First-principles data

* Ba6Rb2Sb5HO [I4/mcm, #140]: r²SCAN+rVV10 (remark: without LO-TO splitting) ω_max(Γ) 954 cm^-1
* CaGeP2O8 [C2/c, #15]: r2SCAN (remark: without LO-TO splitting) ω_max(Γ) 1217 cm^-1
* Y2CdGe2 [P4/mbm]: r2SCAN (remark: without LO-TO splitting) ω_max(Γ) 243 cm^-1
* Nb2PS10 [P21212, #18]: r²SCAN+rVV10 (remark: without LO-TO splitting) ω_max(Γ) 624 cm^-1
* NbBa2O3N [Cmcm, #63]: r2SCAN (remark: has imaginary modes; without LO-TO splitting) ω_max(Γ) 893 cm^-1
* Al4Sb3As [P-43m]: r²SCAN+rVV10 (remark: without LO-TO splitting) ω_max(Γ) 360 cm^-1
* SrSF [Cmce, #64]: r2SCAN (remark: without LO-TO splitting) ω_max(Γ) 494 cm^-1
* Zr2BaF10 [C2/c, #15]: r2SCAN (remark: without LO-TO splitting) ω_max(Γ) 609 cm^-1
* NiB2F8 [C2/c, #15]: r²SCAN+U+rVV10 (remark: without LO-TO splitting) ω_max(Γ) 1262 cm^-1
* Nb2MgSr3O9 [P-3m1, #164]: r2SCAN (remark: has imaginary modes; without LO-TO splitting) ω_max(Γ) 854 cm^-1
* MnBa3Ge2O8 [P-3m1, #164]: r²SCAN+U (remark: has imaginary modes; without LO-TO splitting) ω_max(Γ) 818 cm^-1
* MgY4Se7 [Cm, #8]: r²SCAN+rVV10 (remark: without LO-TO splitting) ω_max(Γ) 250 cm^-1
* delafossite CuLaO2 [R-3m, #166]: r2SCAN (remark: without LO-TO splitting) ω_max(Γ) 651 cm^-1 [experiment: highest zone-centre phonon 652 cm⁻¹ (3-layer polytype, powder, Raman)]
* double perovskite TaLuBa2O6: r2SCAN (remark: has imaginary modes; without LO-TO splitting) ω_max(Γ) 824 cm^-1
* AlCoF5 [C2/m, #12]: r²SCAN+U (remark: has imaginary modes; without LO-TO splitting) ω_max(Γ) 750 cm^-1
* Cu2MnGaS4 [I-42m]: r2SCAN (remark: without LO-TO splitting) ω_max(Γ) 350 cm^-1
* LiFe(PO4)(OH) [P-1]: r²SCAN+U (remark: without LO-TO splitting) ω_max(Γ) 3471 cm^-1 [experiment: highest zone-centre phonon 3270 cm⁻¹ (powder, FTIR absorption in a KBr pellet)]
* In2GeS [I-42d, #122]: r²SCAN+rVV10 (remark: without LO-TO splitting) ω_max(Γ) 251 cm^-1
* SnCuYSe3 [P21/m, #11]: r2SCAN (remark: without LO-TO splitting) ω_max(Γ) 204 cm^-1
* Hg5Se4S [R3m]: r²SCAN+rVV10 (remark: without LO-TO splitting) ω_max(Γ) 251 cm^-1
* C14H14Cu2I2N4 [P-1, #2]: r²SCAN+rVV10 (remark: without LO-TO splitting) ω_max(Γ) 3172 cm^-1
* MoSc3O6 [R-3, #148]: r²SCAN+U (remark: without LO-TO splitting) ω_max(Γ) 683 cm^-1
* AcHICl [R3m, #160]: r²SCAN+rVV10 (remark: without LO-TO splitting) ω_max(Γ) 981 cm^-1
* Ga10Sr3GeO20 [C2/m, #12]: r2SCAN (remark: has imaginary modes; without LO-TO splitting) ω_max(Γ) 828 cm^-1
* half-Heusler FeTaSb: r2SCAN (remark: without LO-TO splitting) ω_max(Γ) 276 cm^-1
* MnGeF4 [Pmn21]: r²SCAN+U (remark: has imaginary modes; without LO-TO splitting) ω_max(Γ) 534 cm^-1
* AgGeS2 [Pmn21, #31]: r2SCAN (remark: has imaginary modes; without LO-TO splitting) ω_max(Γ) 381 cm^-1
* BeS [P42/mnm, #136]: r2SCAN (remark: without LO-TO splitting) ω_max(Γ) 620 cm^-1
* GaTe [C2/m]: r²SCAN+rVV10 (remark: without LO-TO splitting) ω_max(Γ) 285 cm^-1 [experiment: GaTe (monoclinic layered, C2/m): highest zone-centre phonon 283 cm⁻¹ (single crystal, 300 K, micro-Raman)]
* FeNi3BaO8 [C2/m, #12]: r²SCAN+U (remark: without LO-TO splitting) ω_max(Γ) 636 cm^-1
* TaGe2 [P6222, #180]: r2SCAN (remark: without LO-TO splitting) ω_max(Γ) 250 cm^-1
* ZnTiB2O6 [P21/c, #14]: r2SCAN (remark: without LO-TO splitting) ω_max(Γ) 1343 cm^-1